Simulation summary

compound	space group	case	functional	result	lab value
Mo3 Nb2 Ta1	#99	-	GGA-PBEsol	formation energy -0.12 eV per atom	-
ordered Sr0.8Ba0.2S	#139	-	mBEEF	V/N 29.2 Å³ per atom	-
Hf2 N6 Ti1 Zr3	#189	-	SevenNet-l3i5 (machine-learned potential)	formation energy -1.68 eV per atom	-
Pd1 Si3 Ti4	#123	-	r²SCAN	formation energy -0.60 eV per atom	-
WC-type molybdenum mononitride	-	-	HSE06	theoretical energy band gap 0.00 eV	MoN (phase not stated): band gap 0 eV (a metal, no gap)
Cu1 K1 Se1	#63	-	r²SCAN	lowest zone-centre optic mode frequency (negative when imaginary) 31.10 cm⁻¹	-
Al1 In1 Se3	#9	-	HSE06	theoretical energy band gap 2.11 eV	-
Ag2 Ti1	#191	-	LDA	V/N 15.9 Å³ per atom	-
Ba1 Mn1 O6 W1	#149	under uniaxial strain of +1% in the [11-20] direction	HSE06	c-axis length 5.726 Å; density ρ 6.048 g/cc; average nearest-neighbor distance 1.985 Å; distance from barium to the closest atom in its first coordination shell 2.691 Å; d_max from Ba to its first coordination shell 2.698 Å; average transverse strain -0.345 %	-
B2 Ba1 Hf1 O6	#148	-	MACE-MPA-0+D3(BJ) (machine-learned potential)	V/N 13.1 Å³ per atom	B2 Ba1 Hf1 O6 (R3c): volume 13.00 Å³/atom (295 K, diffraction)
MgHfZn2	Fm-3m	-	MACE-MPA-0 (machine-learned potential)	lowest zone-centre optic mode frequency (negative when imaginary) 125.8 cm⁻¹	-
KBeAs	P-6m2	on the lattice of KBeP	HSEsol	theoretical lowest direct band-gap energy E_dir 1.640 eV	-